Simulation summary

La5Ag4Zn (P4/mmm, tetragonal) was studied in DFT (PBEsol), where its mean density of states in a window of roughly ±0.2 eV centred on EF equals 1.078 states/eV per atom.
Within DFT (r2SCAN), Ta3TiW2Pt2 (I4mm, tetragonal) is found to have a mean density of states in a window of roughly ±0.2 eV centred on EF of 0.736 states/eV per atom.
PtTa2Te6 (C2/m, monoclinic) was studied in r2SCAN+D3(BJ), where its mean density of states in a window of roughly ±0.2 eV centred on EF equals 0.441 states/eV per atom.
Within MS2, cadmium selenide (Fm-3m, cubic) (+0.75% axial strain in the [001] direction) is found to have a mean density of states in a window of roughly ±0.2 eV centred on EF of 0.228 states/eV per atom, an average Fermi velocity of 3.428 10⁵ m/s, a strain-induced change in total energy of 0.348 meV/atom and an applied uniaxial stress (σ > 0 for tension) of 0.671 GPa.
Ir7Ni2 (P-31m, trigonal) was studied in HISS, where its mean density of states in a window of roughly ±0.2 eV centred on EF equals 0.711 states/eV per atom.
LaZn4 (Cmcm, orthorhombic) (shear strain of +5.4% between the [001] and [100] directions) was studied in DFT (r2SCAN), where its mean density of states in a window of roughly ±0.2 eV centred on EF equals 0.552 states/eV per atom, its strain-induced change in total energy equals 9.391 meV/atom and its tangential stress equals 2.776 GPa.
HfPdSb (P-62m, hexagonal) ((0001) in-plane biaxial strain of -0.5%) was studied in LAK, where its mean density of states in a window of roughly ±0.2 eV centred on EF equals 0.741 states/eV per atom.
Within hybrid DFT (HSE06), IrCo2CuGa4 (R-3m, rhombohedral) (remark: doubtful: a missing or small moment may come from starting with too little spin, or none) is found to have a mean density of states in a window of roughly ±0.2 eV centred on EF of 0.377 states/eV per atom.
Within HSEsol, Sc2GaSb (Cmcm, orthorhombic) (-3.6% axial strain in the [001] direction) is found to have a mean density of states in a window of roughly ±0.2 eV centred on EF of 0.377 states/eV per atom, a strain-induced change in total energy of 10.82 meV/atom and an applied uniaxial stress (σ > 0 for tension) of -3.597 GPa.
scandium monotelluride (P63/mmc, hexagonal) was studied in SCAN+rVV10, where its mean density of states in a window of roughly ±0.2 eV centred on EF equals 0.572 states/eV per atom.
Within r2SCAN+rVV10, Pt3Ge (P63/mmc, hexagonal) is found to have a mean density of states in a window of roughly ±0.2 eV centred on EF of 0.625 states/eV per atom.
Within DFT (r2SCAN), Ga2AlAs3 (F222, orthorhombic) is found to have a mean density of states in a window of roughly ±0.2 eV centred on EF of 0.330 states/eV per atom.
Zr3Ga (Pm-3m, cubic) was studied in hybrid DFT (HSE06), where its mean density of states in a window of roughly ±0.2 eV centred on EF equals 0.579 states/eV per atom and its average Fermi velocity equals 4.540 10⁵ m/s.
ditungsten boride (I4/mcm, tetragonal) was studied in HISS+SOC, where its mean density of states in a window of roughly ±0.2 eV centred on EF equals 0.377 states/eV per atom.
Within HSE06+D3(BJ), VReSe4 (Cm) (at 4 GPa) (remark: doubtful: differences from other cells or methods may come from unequal k-meshes, smearings or other settings) is found to have a mean density of states in a window of roughly ±0.2 eV centred on EF of 0.220 states/eV per atom.
Within DFT (r2SCAN), Zn7Cu (Fmmm) (-4.5% biaxial strain in the (010) plane) (remark: doubtful: the k-mesh, or the interpolation on it, may be too coarse) is found to have a mean density of states in a window of roughly ±0.2 eV centred on EF of 0.253 states/eV per atom.
Within DFT (PBEsol), W2Co3Ni3 (R32, rhombohedral) ((0001) in-plane biaxial strain of +2.25%) is found to have a mean density of states in a window of roughly ±0.2 eV centred on EF of 0.834 states/eV per atom, a strain-induced change in total energy of 15.60 meV/atom and a mean biaxial stress (tension positive) of 9.436 GPa.
NbRh (Pmma) was studied in hybrid DFT (HSE06), where its mean density of states in a window of roughly ±0.2 eV centred on EF equals 0.706 states/eV per atom and its average Fermi velocity equals 5.127 10⁵ m/s.
Within DFT (PBEsol), V3Co (Pm-3n) (-2% biaxial strain in the (110) plane) is found to have a mean density of states in a window of roughly ±0.2 eV centred on EF of 0.776 states/eV per atom, a strain-induced change in total energy of 13.07 meV/atom and a mean biaxial stress (tension positive) of -8.875 GPa.
Au3CoIn2 (P3m1, trigonal) was studied in v2-sregTM, where its mean density of states in a window of roughly ±0.2 eV centred on EF equals 0.393 states/eV per atom, its spin polarization near the Fermi level equals -8.00 % and its max. atomic spin moment ms equals 1.630 Bohr magnetons.
Within DFT (PBEsol), Ba2MnMoO6 (P4/mmm, tetragonal) is found to have a mean density of states in a window of roughly ±0.2 eV centred on EF of 0.254 states/eV per atom and a max. atomic spin moment ms of 3.048 Bohr magnetons. As measured, Ba2MnMoO6 (cubic rock-salt-ordered double perovskite, Fm-3m) has an ordered moment of 4.04 μB (powder, for Mn, neutron diffraction).
Y3Ru2Zn4 (C2/m, monoclinic) was studied in hybrid DFT (HSE06), where its mean density of states in a window of roughly ±0.2 eV centred on EF equals 0.435 states/eV per atom.
Within TM, SrCu2GeO4 (I-42m, tetragonal) is found to have a mean density of states in a window of roughly ±0.2 eV centred on EF of 0.143 states/eV per atom.
beta-diniobium carbide (pressurized to 9 GPa) was studied in OFR2, where its mean density of states in a window of roughly ±0.2 eV centred on EF equals 0.422 states/eV per atom.